PET-OMat-S (machine-learned potential) gives an atomically thin sheet of AsSbSeTe2 (remark: without LO-TO splitting) a top optical phonon of 190 cm⁻¹.
r2SCAN meta-GGA predicts that LiI (P63mc) (remark: without LO-TO splitting) has a top optical phonon of 305 cm⁻¹. As measured, LiI (Fm-3m) has a highest zone-centre phonon of 144 cm⁻¹ (film, far-infrared transmission).
DFT (PBEsol) gives rhombohedral ordered Al0.5In0.5N (R-3m, no. 166) (remark: without LO-TO splitting) a top optical phonon of 607 cm⁻¹.
r2SCAN+D3(BJ) gives trigonal Hg2Mg4Se3Te3 (P3m1, no. 156) (remark: without LO-TO splitting) a top optical phonon of 311 cm⁻¹.